DFT (PBEsol) gives HfNb₃Co₈Al₄ in Pm-3m a total magnetic moment per atom of 0.4 μB/atom.
mBEEF gives fergusonite GdNbO₄ (+3% biaxial strain in the (001) plane) a total magnetic moment per atom of 1.2 μB/atom.
HSE06+D3(BJ) predicts that FeCl₄ in I-42m has a total magnetic moment per atom of 0.8 μB/atom.
DFT (r2SCAN) predicts that TaMoIr₂Co₄ in Cmmm has a total magnetic moment per atom of 0.3 μB/atom.
r²SCAN-L gives TiMnIrPt in Pmmm (on the lattice of TiMnCoPt) a total magnetic moment per atom of 0.6 μB/atom.
DFT (PBEsol) predicts that SrMnNiGe₂ in C2 has a total magnetic moment per atom of 0.3 μB/atom.
DFT (r2SCAN) gives Ba₃FeTa₂O₉ in P-3m1 (-3% biaxial strain in the (0001) plane) a total magnetic moment per atom of 0.3 μB/atom.
DFT (r2SCAN) gives MnCr₄Al in F-43m (on the lattice of WCr4Al) a total magnetic moment per atom of 0.2 μB/atom.
DFT (PBEsol) gives Mn₂Fe₃Pd₂ in I4mm (on the lattice of Mn2Fe3Ni2) a total magnetic moment per atom of 0.4 μB/atom.
r²SCAN0 predicts that BiFeO₃ in P4mm has a total magnetic moment per atom of 0.0 μB/atom. As measured, BiFeO3 (perovskite) has a saturation moment per atom of 0.01 μB (in a saturating field, 5 K, weak ferromagnetism of canted antiferromagnet, epitaxial film, SQUID magnetometry).
DFT (PBEsol) gives URuGa in P-62m (+1.5% uniaxial strain along [0001]) a total magnetic moment per atom of 0.5 μB/atom.
DFT (LDA) gives Co2PtNi in Amm2 (-4.5% biaxial strain in the (100) plane) a total magnetic moment per atom of 1.1 μB/atom.
hybrid DFT (HSE06) gives Ir₂CoPdSi₂ in P3m1 (-1% biaxial strain in the (0001) plane) a total magnetic moment per atom of 0.3 μB/atom.
DFT (LDA) predicts that RhCoPtAl in Pmmm (spins parallel) (remark: doubtful) has a total magnetic moment per atom of 0.3 μB/atom.
LDA (VWN) predicts that Fe₉Al₂In in P-3m1 has a total magnetic moment per atom of 1.7 μB/atom.
BEEF-vdW gives NbNi₈ in I4/mmm (+1.5% biaxial strain in the (100) plane) a total magnetic moment per atom of 0.1 μB/atom.
HSE12s gives GdScCu4 in P21/m a total magnetic moment per atom of 1.3 μB/atom.
DFT (r2SCAN) predicts that PtCo3B2 in Fmm2 (on the lattice of NiCo3B2) has a total magnetic moment per atom of 0.6 μB/atom.
hybrid DFT (HSE06) predicts that Ni₃Pt₄Cu in P4/mmm (at 10 GPa) has a total magnetic moment per atom of 0.6 μB/atom.
DFT (LDA) gives alpha-TiCl₃ (on the lattice of VCl3) a total magnetic moment per atom of 0.2 μB/atom.
DFT (r2SCAN) predicts that Sr2Ti2O5 in Pmmm (on the lattice of Ba2Ti2O5) (remark: doubtful) has a total magnetic moment per atom of 0.1 μB/atom.
DFT (PBEsol) gives VAgCd₂ in P4/mmm a total magnetic moment per atom of 0.0 μB/atom.
DFT (PBEsol) predicts that Mn₃Pt₂Fe₃ in R-3m (remark: not the ground state) has a total magnetic moment per atom of 2.0 μB/atom.
DFT (PBEsol) predicts that Ru3Co2NiAl2 in P4/mmm has a total magnetic moment per atom of 0.3 μB/atom.
DFT (PBEsol) predicts that CeBiTe in P4/nmm has a total magnetic moment per atom of 0.2 μB/atom.
hybrid DFT (HSE06) gives Ba₃NiO₄ in R-3c a total magnetic moment per atom of 0.2 μB/atom.
DFT (PBEsol) predicts that Mn3NbZn8 in P3m1 (on the lattice of Ti3NbZn8) has a total magnetic moment per atom of 0.7 μB/atom.
r²SCAN+D3(BJ) predicts that SnV₂S₅Te in P3m1 (+0.5% biaxial strain in the (0001) plane) has a total magnetic moment per atom of 0.2 μB/atom.
DFT (r2SCAN) gives SrBaTiVO₆ in F-43m (on the lattice of SrBaZrVO6) a total magnetic moment per atom of 0.1 μB/atom.
r²SCAN+rVV10 gives HfMoVS₆ in P312 a total magnetic moment per atom of 0.3 μB/atom.
DFT (PBEsol) gives CoRhNiAg in Cmm2 a total magnetic moment per atom of 0.8 μB/atom.
DFT (r2SCAN) gives EuSe2 in P4/nmm a total magnetic moment per atom of 2.1 μB/atom. Measurements on EuSe2 (tetragonal, I4/mcm) find a saturation moment per atom of 2.333 μB (single crystal, in a saturating field, 2 K, isothermal magnetisation).